We ran N12 on Cd3Zn2Se3Te2 [Cm] and found that its electron band mass is 0.07 m0.
We ran LDA+U on trigonal ZrSn2O6 [P-31m, #162] and found that its calculated E_g is 2.81 eV.
We ran HSE on wurtzite ZnTe [P63mc, #186] ((10-10) biaxial strain, ε = +2.4%) and found that its calculated smallest valence-to-conduction band gap at the same k-point is 1.949 eV. In the lab, ZnTe (P63mc) shows a band gap of 2.3 eV (nanostructure, micro-photoluminescence of single nanowires at room temperature).
When tetragonal BaAu3In [I4mm, #107] is calculated with LDA, the calculated E_g is 0.00 eV.
We ran HSE on rhombohedral CdIn2SnO6 [R-3, #148] and found that its calculated E_g is 2.48 eV.
When orthorhombic ordered In0.25Ga0.25Al0.5Sb [Amm2, #38] is calculated with r²SCAN (remark: without LO-TO splitting), the highest phonon wavenumber at q = 0 (without LO–TO splitting) is 322 cm⁻¹.
We ran HSE on tetragonal InAgCu2Sn8 [I4/mmm, #139] (remark: without LO-TO splitting) and found that its highest phonon wavenumber at q = 0 (without LO–TO splitting) is 148 cm⁻¹.
We ran LDA (VWN) on trigonal SrLa [P-3m1, #164] (remark: doubtful) and found that its average Fermi velocity is 1.823 10⁵ m/s.
We ran GGA-PBEsol on trigonal ordered Mg0.5Zn0.5CuGa [P-3m1, #164] (remark: without LO-TO splitting) and found that its highest phonon wavenumber at q = 0 (without LO–TO splitting) is 262 cm⁻¹.
When rhombohedral ordered PbS0.8Te0.2 [R-3m, #166] ((11-20) biaxial strain, ε = +1%) is calculated with HSE, the calculated E_g is 0.85 eV.
When tetragonal Sc3Pd2Zn [P4/mmm, #123] is calculated with GGA-PBEsol, the softest optical mode frequency at q = 0 (negative if unstable) is 87.30 cm⁻¹, the ab-plane electron-phonon resistivity at 300 K is 16.76 uOhm cm, the phonon-limited resistivity along the c axis at 300 K is 41.27 uOhm cm, the λ is 0.358 and the electron mean free path at 300 K is 5.531 nm.
When tetragonal ordered HgSe0.125Te0.875 [P-42m, #111] is calculated with Stillinger-Weber (force field) (remark: without LO-TO splitting), the highest phonon wavenumber at q = 0 (without LO–TO splitting) is 197 cm⁻¹.
When monoclinic C4BiSbO6 [Cm, #8] is calculated with LDA (remark: doubtful: it includes the strain energy of another functional's geometry), the formation energy referenced to the C2/m phases of C2BiO3 and C2SbO3 is 1.949 meV/atom.
When Cd6PbTe7 [R3m] is calculated with PET-OMat-S (machine-learned potential) (remark: without LO-TO splitting), the highest phonon wavenumber at q = 0 (without LO–TO splitting) is 143 cm⁻¹.
We ran GGA-PBEsol on rhombohedral ordered CaS0.5Se0.5 [R-3m, #166] and found that its mean long-wavelength refractive index is 2.355 and its double refraction (n_e − n_o) is -0.006.
When orthorhombic Hf2TaN [Cmmm, #65] (fixed Hf2ZrN cell) is calculated with OFR2, the calculated E_g is 0.00 eV.
We ran r²SCAN on rhombohedral W2GaC [R3m, #160] ((0001) biaxial strain, ε = +2.4%) and found that its DOS near E_F (about ±0.2 eV) is 0.539 states/eV per atom, its average Fermi velocity is 5.258 10⁵ m/s and its mean in-plane normal stress in the tension-positive convention is 4.800 GPa.
When Sr2Mg3O5 [Immm] is calculated with r²SCAN, the largest Sr–ligand distance in the first coordination shell is 2.729 Å.
When SrPbLaTaO6 [Cm] is calculated with HSE, the softest optical mode frequency at q = 0 (negative if unstable) is -30.96 cm⁻¹.
We ran AM05 on rhombohedral ordered Sc0.5In0.5N [R3m, #160] (remark: doubtful: it includes the strain energy of another functional's geometry) and found that its ΔE_f is -0.78 eV per atom.
We ran r²SCAN on hexagonal ordered Ba2.5Ca0.5SrTa2O9 [P-6, #174] and found that its ΔE_f is -3.24 eV per atom.
When cubic TaCo2Al [Fm-3m, #225] (-2.25% strain along the [110] axis, no transverse cell relaxation) is calculated with r²SCAN, the calculated E_g is 0.00 eV.
We ran HSE06+D3(BJ) on tetragonal Hf3Te2 [I4/mmm, #139] ((001) biaxial strain, ε = +0.75%) and found that its DOS near E_F (about ±0.2 eV) is 0.336 states/eV per atom, its E_strain is 2.103 meV/atom and its mean in-plane normal stress in the tension-positive convention is 1.956 GPa.
We ran HSE on hexagonal SrCuGe [P63/mmc, #194] and found that its ΔE_f is -0.41 eV per atom.